We ran rSCAN on the LiZn (0 0 1) surface (No. 227) (t_film = 7.4 Å) and found that its work function is 3.45 eV.
We ran PBEsol on the Si2CGe (11-20) surface (No. 156) (t_film = 8.5 Å) and found that its surface energy is 0.39 J/m2.
When the (11-20) surface of Al2PSb (R3m) (12.4 Å film) is calculated with PBE0@PBE, the electron affinity is 3.70 eV.
We ran PBEsol on a (1 0 0)-oriented surface of white tin (Sn) (t_film = 17.5 Å) and found that its mean distance to the nearest neighbour is 2.987 Å, its distance between the film's outermost nuclei is 14.73 Å and its shortest distance between two atoms is 2.984 Å.
We ran PBEsol on the neutral point defect V_Si (site 1 of 8) in Si4C (No. 8) (calculated in a cell of 30 atoms) and found that its density of states within about 0.4 eV of the Fermi level is 0.196 states/eV per atom.
When wurtzite CdSe (No. 186) is calculated with PBEsol+D3(BJ), the calculated band gap is 0.50 eV. In the lab, it shows a band gap of 1.74 eV (hexagonal).
We ran r2SCAN on the point defect Cu_Zn in CaZn2Sb2 (No. 164) (site fraction 1/12) and found that its lattice constant a is 4.422 Å, its lattice constant c is 7.456 Å, its mean distance from the doped site to its 4 nearest neighbours is 2.669 Å and its change in volume per atom is -0.956 %.
We ran SevenNet-0 (machine-learned potential) on the neutral point defect Sb_Ge (site 2 of 2) in Ge2Sb2Te5 (No. 8) (36-atom supercell, referenced to the pure elements) and found that its formation energy is 0.02 eV.
We ran HSE06 on the point defect Pb_Ga (site 2 of 3) in ordered In0.5Ga1.5O3 (No. 8) (16.7% Pb-doped) (remark: doubtful: the moment doesn't fit the electron count, so bands are partly filled on this k-mesh) and found that its calculated widest gap near the Fermi level is 1.438 eV, its calculated gap between filled and empty levels is 0.000 eV, its net spin moment of the cell is 0.738 μB and its largest spin moment on one atom is 0.182 μB. Experimentally, In0.5Ga1.5O3 (alloy, monoclinic beta-Ga2O3 type (dominant), C2/m) has a band gap of 4.55 eV (film).
We ran r²SCAN+rVV10 on CeB6 (No. 221) (remark: doubtful) and found that its spin polarisation near the Fermi level is 70.53 %.
We ran PBEsol on ordered NiGe0.5Si0.5 (No. 11) and found that its density of states within about 0.4 eV of the Fermi level is 0.297 states/eV per atom.
When the NaAgO (1 1 0) surface (No. 216) (t_film = 9.9 Å) is calculated with r2SCAN, the ionization potential is 3.34 eV.
We ran PBEsol on TaNb2N3 (No. 38) and found that its volume is 10.6 Å³/atom.
We ran r²SCAN+rVV10 on the ordered HgSe0.5Te0.5 (1 1 0) surface (No. 26) (t_film = 7.8 Å) and found that its electron affinity is 4.42 eV.
When the neutral point defect V_As in CaAuAs (No. 194) (calculated in a cell of 24 atoms) is calculated with PBEsol (remark: doubtful: the moment doesn't fit the electron count, so bands are partly filled on this k-mesh), the net spin moment of the cell is 0.555 μB and the largest spin moment on one atom is 0.021 μB.
When ordered Na0.5Li0.5AlO2 (No. 12) is calculated with SevenNet-l3i5 (machine-learned potential), the volume is 9.1 Å³/atom.
When In substituting for W in a sheet of WTe2 (1 in 12) is calculated with PBE, the lattice constant a is 3.622 Å, the height between the outermost atoms is 3.706 Å, the mean distance from the doped site to its 6 nearest neighbours is 2.960 Å and the change in area per atom is 3.081 %.
When the ZnSnO3 (1 0 0) surface (No. 12) (t_film = 6.3 Å) is calculated with PBEsol, the ionization potential is 6.24 eV.
We ran HSE06@PBE on the LaSH (1 0 0) surface (No. 129) (t_film = 16.3 Å) and found that its electron affinity is 2.73 eV.
When the point defect In_Li in hexagonal antiperovskite LiBa3N (site fraction 1/6) is calculated with PBEsol, the density of states within about 0.4 eV of the Fermi level is 0.786 states/eV per atom.
When V substituting for Mo in WMoO6 (P4mm) (1 in 4) is calculated with PBE, the lattice constant a is 5.289 Å, the lattice constant c is 4.135 Å, the mean distance from the doped site to its 5 nearest neighbours is 1.827 Å and the change in volume per atom is -0.226 %.
When CaPbTe2 (No. 166) is calculated with TPSS (remark: doubtful: it includes the strain energy of another functional's geometry), the formation energy is -1.05 eV/atom.
When LuAu2In (No. 225) is calculated with PBE, the density of states within about 0.4 eV of the Fermi level is 0.383 states/eV per atom.
We ran SevenNet-l3i5+D3(BJ) (machine-learned potential) on the point defect Si_N (next to 1 B) in Ca3BN3 (No. 123) (site fraction 1/12) and found that its substitution energy is 4.78 eV.
When Ag substituting for Hg (site 1 of 4) in Hg4Se3Te (P3m1) (1 in 16) is calculated with r2SCAN (remark: doubtful: the moment doesn't fit the electron count, so bands are partly filled on this k-mesh), the calculated gap between filled and empty levels is 0.000 eV.
We ran SCAN on the MgO (0 0 1) surface (t_film = 12.6 Å) and found that its ionization potential is 5.50 eV. When MgO (Fm-3m) is measured, the ionisation energy is 6.7 eV (MIES).
We ran r2SCAN on the alpha-cristobalite SiO2 (0 0 1) surface (t_film = 8.8 Å) and found that its ionization potential is 8.45 eV. Experimentally, SiO2 (amorphous) has an ionisation energy of 9.4 eV.
When Sc2AlN3 (No. 71) is calculated with PBE, the lattice constant a is 3.083 Å, the lattice constant b is 4.453 Å, the lattice constant c is 9.223 Å, the density is 4.169 g/cm³, the mean distance to the nearest neighbour is 2.141 Å and the shortest distance between two atoms is 2.109 Å.
When the CuPt-type In0.5Al0.5P (11-20) surface (t_film = 4.0 Å) is calculated with HSE06@PBE, the ionization potential is 6.17 eV.
We ran PBEsol on GaAl5As6 (Pm) and found that its density is 3.954 g/cm³, its mean distance to the nearest neighbour is 2.458 Å, its lattice constant a is 6.951 Å, its lattice constant b is 4.019 Å, its lattice constant c is 9.832 Å and its β of the conventional cell is 90.05 °.
When the point defect Ga_Si (site 2 of 2) in Ba2AgSi3 (No. 70) (site fraction 1/12) is calculated with PBE, the calculated gap between filled and empty levels is 0.000 eV.
When a 2D sheet of Hg2PBr (No. 160) (thickness of 2 layers) is calculated with PBE+D3(BJ), the density of states within about 0.2 eV of the Fermi level is 0.134 states/eV per atom.